Computed values

tetragonal CsO2 [I4/mmm], +1% biaxial strain in the (001) plane | SevenNet-l3i5 (machine-learned potential) (remark: without LO-TO splitting) | maximum zone-center phonon frequency (no LO-TO splitting) 1108 cm^-1 [measured: unstrained CsO2 (I4/mmm): highest zone-centre phonon = 1136 cm⁻¹ (single crystal, Raman)]
Pb2SeTe [P3m1] | PET-OMat-S (machine-learned potential) (remark: without LO-TO splitting) | maximum zone-center phonon frequency (no LO-TO splitting) 113 cm^-1
Fe3Pt2Ni7 [Pmmm] | MACE-MPA-0 (machine-learned potential) (remark: without LO-TO splitting) | maximum zone-center phonon frequency (no LO-TO splitting) 261 cm^-1
LaH2F [P6/mmm], +1.6% uniaxial strain along [11-20], other dimensions held | GGA-PBEsol (remark: without LO-TO splitting) | maximum zone-center phonon frequency (no LO-TO splitting) 1104 cm^-1